Computed values

At the r2SCAN meta-GGA level, a (001) slab of Ru₂Lu₅O₁₂ (C2/m, #12) (top layer half a layer of Ru, then 2 O) shows an outer atoms move out from slab middle (Ru) of -0.79 Å.

At the r²SCAN+rVV10 level, dilute O on the S site in 1T-vanadium disulfide (remark: with a chemical potential of -0.06 eV for the replaced atom) shows a heat of solution from its element of -2.03 eV.

At the r²SCAN+rVV10 level, a (131) slab of Ca₆Te₅Se (C2/m, #12) (top layer Ca₆Te₅Se, then Ca₆Te₅Se, from the bulk band edges) shows an ionization energy of 4.75 eV.

According to r2SCAN meta-GGA, a (100) slab of β-potassium chromate (top layer KO, then K) has a surface energy of 0.36 J/m².

At the r2SCAN meta-GGA level, the (010) surface of ZnSe2O5 (C2/c) (ending in 2 O over ZnO, from the bulk band edges) shows an ionization energy of 7.31 eV.

According to HSE06 hybrid DFT, a Bi-on-Ca antisite in BiAgCa₂S₄ (Fmm2, #42) has a transition level above valence band (+1/0) of 1.31 eV and a transition level below conduction band (+1/0) of 0.00 eV.

At the HSE06 hybrid DFT level, zirconium nitride iodide (ZrNI) (R3̄m, #166) shows a calculated layer band gap of 1.53 eV.

At the r²SCAN with HSE06 band edges level, an Y-site vacancy in Au₃Y₃Sb₄ (I4̄3d, #220) (remark: further charges may be stable) shows a unpaired electrons (charge 0) of 1, a unpaired electrons (charge -1) of 0.00 and a unpaired electrons (charge -3) of 0.00.

According to r2SCAN meta-GGA, a (001) slab of Zn₃PtLa (Cmcm, #63) (top layer LaPtZn, then 2 Zn) has a work function of 3.42 eV.

According to r2SCAN meta-GGA, a (001) slab of NbTaB (Cmcm, #63) (top layer NbTaB, then NbTaB) has a tensile surface stress averaged over directions of 3.3 N/m.

At the HSE06 hybrid DFT level, Cr diffusing interstitially in alumina (Al₂O₃) (C2/m, #12) (θ-phase, q = 0, unpaired electrons: 4) shows a migration barrier (along [0 1 0]) of 0.11 eV.

At the r²SCAN+rVV10 level, Ba2P (P-3m1) shows an exfoliation energy of 37.6 meV/Å², an exfoliation energy of 232 meV/atom, an exfoliation energy from a better stacking of 38.1 meV/Å², a layer states at Fermi level of 1.66 per eV per atom and a layer work function of 2.98 eV.

According to r²SCAN+rVV10 with HSE06 band edges, Dy on the Zn site in ordered ZnTe₀.₂₅Se₀.₇₅ (R3m, #160) (site 3a at 0 0 0.75, in the growth that favours it most) has a formation energy with Fermi level at valence band top (charge +1) of 0.66 eV, a formation energy with Fermi level at valence band top (charge 0) of 2.15 eV and a formation energy with Fermi level at valence band top (charge -1) of 4.18 eV.

According to HSE06 hybrid DFT, a (101̄) slab of ScYTe₃ (P2₁/m, #11) (top layer Te, then Te and Sc, from the bulk band edges) has an electron affinity of 4.41 eV.

At the r²SCAN with HSE06 band edges level, Mg on the Sm site in SmRbO₂ (R3̄m, #166) (remark: further charges may be stable) shows a zero phonon line (electron capture at charge 0) of 3.66 eV, a relaxation energy (electron capture at charge 0) of 1.08 eV, a mean phonon energy (electron capture at charge 0) of 38 meV, a lower bound on the Huang Rhys factor (electron capture at charge 0) of 28.9, a classical barrier to nonradiative capture (electron capture at charge 0) of 1.53 eV and an emission peak if radiative (electron capture at charge 0) of 2.58 eV.

According to HSE06 hybrid DFT, a N-on-Ga antisite in ordered Ga₀.₅Al₀.₅N (I4̄2d, #122) has a transition level above valence band (+2/+1) of 1.10 eV, a transition level below conduction band (+2/+1) of 3.14 eV, a transition level above valence band (+1/0) of 2.08 eV, a transition level below conduction band (+1/0) of 2.15 eV, a transition level above valence band (0/-1) of 2.55 eV and a transition level below conduction band (0/-1) of 1.68 eV.

According to r²SCAN+U, a (101̄4) slab of SrMnS₂O₈ (R3̄, #148) (top layer O, then O and O, from the bulk band edges) has an electron affinity of 1.75 eV.

According to HSE06 hybrid DFT, a (001) slab of Zr₂O₉As₂ (C2/m, #12) (top layer ZrO₃, then OAs, from the bulk band edges) has an electron affinity of 1.42 eV.

According to r2SCAN meta-GGA, 6H-BaFeO3 (P63/mmc) has a magnetic moment of 0.67 μB per atom. As measured, BaFeO3 (cubic perovskite, Pm-3m) has a saturation moment per atom of 0.7 μB (powder, in a saturating field, magnetisation).

According to HSE06 hybrid DFT, F on the Te site in ordered Hg₀.₁₂₅Cd₀.₈₇₅Te (F4̄3m, #216) (site 16e at 0.87 0.87 0.87) has a transition level above valence band (+1/-1) of 1.10 eV and a transition level below conduction band (+1/-1) of 0.18 eV.

At the r2SCAN meta-GGA level, a (101) slab of Ti₂Sr₃O₅F₄ (I4/mmm, #139) (top layer half a layer of Sr, then O) shows an outer atoms move out from slab middle (Sr) of -0.19 Å.

According to r2SCAN meta-GGA, a (101̄0) slab of Ga₂Pd₂MgSc (P3̄m1, #164) (top layer PdGa, then ScMg) has a work function of 4.46 eV.

At the HSE06 hybrid DFT level, C on the O site next to Nb on the Hf site in m-hafnium oxide (remark: C_O–Nb_Hf(+7) may not be converged; the host may rearrange around C_O(+6); C_O(+6) may not be converged) shows a binding energy (positive if they attract) (C_O(+6) + Nb_Hf(+1) → C_O–Nb_Hf(+7)) of -1.07 eV.

At the r2SCAN meta-GGA level, a (001) slab of BiAgLa₂S₅ (Pnma, #62) (top layer Ag, then S, from the bulk band edges) shows an ionization energy of 5.23 eV.